Compound, Symmetry, System, observed, Theory, Calculated widest gap near the Fermi level [eV], Calculated gap between filled and empty levels [eV]
Ga6P5As, "P3m1, #156", -, -, r²SCANh, 2.135, 2.135
WMoSe4, Pmma, "neutral Se vacancy (next to 1 Mo and 2 W), 24-atom cell", "Mo0.5W0.5Se2 (monolayer, P63/mmc): optical gap 1.63 eV (monolayer, 12 K, photoluminescence)", HSEsol, 0.928, 0.928
Cd3BeS3Se, R3m, -, -, PBEsol+D3(BJ), 1.397, 1.397
aluminium phosphate, "I-4, #82", "neutral point defect P_Al, -1% biaxial strain in the (001) plane, 48-atom supercell", undoped AlPO4 (phase not stated): optical gap 8.1 eV, HSE06@PBE, 4.120, 4.120
In2GaAlP4, "R3m, #160", "neutral point defect Ga_In (site 2 of 2), supercell size: 32 atoms", "undoped Al0.25Ga0.25In0.5P (alloy, F-43m): band gap 2.25 eV (disordered alloy, at direct-indirect crossover composition)", PBEsol, 0.827, 0.827
Sn3SSe5, "P31m, #157", "neutral point defect H_i, supercell size: 27 atoms", "undoped Sn3SSe5 (alloy, P-3m1): optical gap 1.41 eV (300 K, piezoreflectance)", rev-vdW-DF2, 0.359, 0.000
2H-MoTe2, P63/mmc, -, band gap 1.0 eV (2H), HSE06@PBE, 1.094, 1.094
wurtzite aluminum nitride, "P63mc, #186", "ε_biaxial = +2.4%, strain plane (0001)", "unstrained AlN (2H, P63mc): band gap 6.2 eV (300 K)", HSE06+D3(BJ)-ATM, 5.022, 5.022
cadmium metasilicate, "R32, #155", -, "CdSiO3 (P21/c): band gap 5.1 eV (powder, 10 K, synchrotron UV-VUV luminescence excitation edge)", HSE06@PBE, 3.188, 3.188
CdBe3S3Se, "P3m1, #156", "neutral point defect Be_i, supercell size: 32 atoms", -, HSE06@PBE, 1.526, 1.029
Li2PbGeS4, "I-42m, #121", "neutral point defect V_Li, supercell size: 32 atoms", "undoped Li2PbGeS4 (tetragonal, I-42m): band gap 2.41 eV", PBEsol, 2.090, 0.000
KPt2S3, "R-3m, #166", "neutral point defect V_K, supercell size: 24 atoms", -, PBEsol, 1.177, 0.000
BiBr3, P-31m, "Te substituting for Br, 8.33% Te", -, PBE+D3(BJ), 1.158, 0.581
SnGe3Si2N8, Pm, -, -, HSE06@PBE, 3.358, 3.358
Ba2ZrTiO6, "Fm-3m, #225", -, "Ba2ZrTiO6 (alloy, Pm-3m): band gap 3.3 eV (diffuse reflectance)", HSE06, 3.752, 3.752
La4BiSb3, Pm-3m, -, -, PBE0, 1.069, 1.069